DFT-r2SCAN gives tetragonal HfTaSi in I4/mmm a shear modulus μ of 75 GPa and an elastic modulus of 196 GPa.

DFT-r2SCAN gives rhombohedral NaYZn(SO4)3 in R3c a shear modulus μ of 24 GPa and an elastic modulus of 63 GPa.

r²SCAN+U predicts that BaNiO3 in R-3m has a shear modulus μ of 48 GPa and an elastic modulus of 124 GPa.

DFT-r2SCAN predicts that cubic Na3BaMo4O12 in Im-3 has a shear modulus μ of 109 GPa and an elastic modulus of 262 GPa.

r²SCAN+rVV10 gives cubic dinitrogen tetroxide a shear modulus μ of 10 GPa and an elastic modulus of 24 GPa.

DFT-r2SCAN predicts that orthorhombic Pb3CdRu4O14 in Pmna has a shear modulus μ of 85 GPa and an elastic modulus of 215 GPa.

DFT-r2SCAN gives monoclinic LiCuAl2S4 in P21 a shear modulus μ of 31 GPa and an elastic modulus of 80 GPa.

DFT-r2SCAN predicts that tetragonal Zn2OSe in I-42d has a shear modulus μ of 35 GPa and an elastic modulus of 95 GPa.

DFT-r2SCAN predicts that orthorhombic molybdenum mononitride in Pnma has a shear modulus μ of 223 GPa and an elastic modulus of 552 GPa. As measured, MoN (P63mc) has a shear modulus of 190 GPa (ultrasonic sound velocities).

DFT-r2SCAN predicts that cubic Mn8Fe3H22 in P-43m has a shear modulus μ of 42 GPa and an elastic modulus of 107 GPa.

DFT-r2SCAN predicts that triclinic LuWO4Cl in P-1 has a shear modulus μ of 28 GPa and an elastic modulus of 75 GPa.

r²SCAN+rVV10 predicts that triclinic Nb2Te3SeI4 in P1 has a shear modulus μ of 13 GPa and an elastic modulus of 33 GPa.

DFT-r2SCAN predicts that trigonal NdSbSiO6 in P312 has a shear modulus μ of 81 GPa and an elastic modulus of 210 GPa.

r²SCAN+rVV10 predicts that orthorhombic TaNi2TeSe in Pnma has a shear modulus μ of 27 GPa and an elastic modulus of 70 GPa.

DFT-r2SCAN gives orthorhombic NdMo2Fe10 in Immm a shear modulus μ of 70 GPa and an elastic modulus of 180 GPa.

r²SCAN+U gives orthorhombic Ti3O4 in Pmmm a shear modulus μ of 69 GPa and an elastic modulus of 183 GPa.

r²SCAN+rVV10 predicts that orthorhombic Rb2LiAlAs2 in Ibam has a shear modulus μ of 16 GPa and an elastic modulus of 41 GPa.

DFT-r2SCAN gives ZnZr2N3 in R3m a shear modulus μ of 99 GPa and an elastic modulus of 257 GPa.

DFT-r2SCAN gives orthorhombic TiTa3Si2 in F222 a shear modulus μ of 128 GPa and an elastic modulus of 319 GPa.

DFT-PBEsol predicts that monoclinic Sc15Ru8OsPt7Si in Cm has a shear modulus μ of 73 GPa and an elastic modulus of 190 GPa.

r²SCAN+rVV10 gives orthorhombic KAlTe2 in Fdd2 a shear modulus μ of 8 GPa and an elastic modulus of 21 GPa.

DFT-r2SCAN predicts that tetragonal BaLaO in P4/nmm has a shear modulus μ of 13 GPa and an elastic modulus of 33 GPa.

DFT-r2SCAN gives GaAl2GeSiAs3 in R3m a shear modulus μ of 49 GPa and an elastic modulus of 122 GPa.

DFT-r2SCAN predicts that BaSiC3 in R-3m has a shear modulus μ of 62 GPa and an elastic modulus of 156 GPa.

DFT-r2SCAN gives orthorhombic TiNbCoNiSi2 in Pmc21 a shear modulus μ of 127 GPa and an elastic modulus of 316 GPa.

DFT-r2SCAN predicts that Gd3ScO6 in Cmc21 has a shear modulus μ of 61 GPa and an elastic modulus of 160 GPa.

DFT-r2SCAN predicts that orthorhombic PrNiSn3 in Cmmm has a shear modulus μ of 47 GPa and an elastic modulus of 118 GPa.

r²SCAN+rVV10 predicts that Li2ZnSnTe4 in I-4 has a shear modulus μ of 13 GPa and an elastic modulus of 33 GPa.

DFT-r2SCAN gives CsNb5W4Si18N36 in Amm2 a shear modulus μ of 42 GPa and an elastic modulus of 107 GPa.

r²SCAN+rVV10 gives In3Se4S in Cm a shear modulus μ of 13 GPa and an elastic modulus of 33 GPa.

r²SCAN+rVV10 predicts that rhombohedral SnNb2S4 in R-3m has a shear modulus μ of 30 GPa and an elastic modulus of 77 GPa.

DFT-r2SCAN predicts that orthorhombic Li17Zn15N16 in Cmm2 has a shear modulus μ of 87 GPa and an elastic modulus of 211 GPa.